Simulation summary

We ran QSGW on wurtzite AlAs and found that its calculated band-gap energy is 2.70 eV. Measurements on AlAs (F-43m) find a band gap of 2.23 eV (4 K).

We ran vdW-DF2 on Li3CuCl4 (space group R3m) and found that its direction-averaged hole mass m_h (harmonic mean) is 2.283 mₑ.

When Be3HgS4 (space group P-43m) is calculated with PET-OMAD-S (machine-learned potential), the ΔH_f is -0.79 eV/atom.

When NbPt2 (space group Immm) (+3% [010] uniaxial strain, lateral dimensions fixed) is calculated with CHGNet 0.3.0 (machine-learned potential) (remark: doubtful: it relaxed to a cell whose proportions differ from the given one's by over 8%), the minimum optical phonon frequency ω_min at the Γ point (imaginary modes negative) is -75.76 cm-1.

We ran r2SCAN on ordered AlP0.25As0.75 (space group P-4m2) (+2% (001) biaxial strain) (remark: without LO-TO splitting) and found that its highest-frequency Γ mode without LO–TO splitting is 423 cm-1.

When YTi2 (space group R-3m) is calculated with MACE-MPA-0 (machine-learned potential), the shear modulus (VRH average) is 24.73 GPa, the Young's modulus (Voigt–Reuss–Hill average) is 65.96 GPa, the elastic stiffness constant C11 is 99.86 GPa, the elastic stiffness constant C12 is 57.87 GPa, the elastic stiffness constant C13 is 38.01 GPa and the elastic stiffness constant C33 is 127.8 GPa.

We ran SevenNet-l3i5 (machine-learned potential) on As3SbSiSnZn2 (space group P1) and found that its ΔH_f is -0.14 eV/atom.

When CdAl2 (space group Fm-3m) is calculated with vdW-DF, the minimum optical phonon frequency ω_min at the Γ point (imaginary modes negative) is 155.2 cm-1.

We ran PBEsol on Cu2MoTi (space group Imm2) and found that its unscreened plasma frequency along c is 3.936 eV, its orientation-averaged ρλ product is 10.74 10⁻¹⁶ Ω m², its bulk resistivity × MFP, basal plane is 13.05 10⁻¹⁶ Ω m², its ρλ product along [001] is 7.933 10⁻¹⁶ Ω m² and its polycrystalline Poisson's ratio ν (Hill average) is 0.397.

When Zr2MgIn (space group Pmmm) is calculated with WC, the electronic density of states near the Fermi level (within about 0.2 eV) is 0.820 states/eV per atom and the avg. Fermi velocity v_F is 3.243 10⁵ m/s.

We ran PBEsol on WVN2 (space group P-6) and found that its ΔH_f is -0.91 eV/atom.

When W4SiC3 (space group Fmm2) is calculated with PET-MAD-S 1.6 (machine-learned potential), the transverse acoustic velocity v_T in polycrystalline form is 3.451 km/s and the θ_D from the mean sound velocity is 503.9 K.